Formula; Symmetry; Case; Theory; Calculated minimum direct band gap [eV]; expt.
rocksalt SrTe; -; -2.4% uniaxial strain along [001]; PBE; 2.416; unstrained SrTe (Fm-3m): smallest direct gap 3.6 eV (optical spectroscopy)
TaVNb2O10; Cm; -; PBE0; 3.079; -
GeSi₆; R3m; -; r²SCAN; 1.526; -
Mg₂Zn₃O₅; Imm2; +1% biaxial strain in the (001) plane, other dimensions held; HSE06@PBE; 3.180; Zn0.6Mg0.4O (alloy, wurtzite, P63mc): optical gap 4.35 eV (film, 298 K, direct-gap plot, excitonic edge, barrier layer, optical transmittance)
HfTiN₂F₂; P-4m2; -; PBE; 2.392; -
In₂AlP₂As; Imm2; on the lattice of In2GaP2As; r²SCAN; 1.505; -
Sr₃ZrTi₂O₉; P-3m1; -; WC; 2.377; -
NaTlO; P6₃mc; +1% biaxial strain in the (0001) plane; GW (G0W0 from PBE); 2.079; -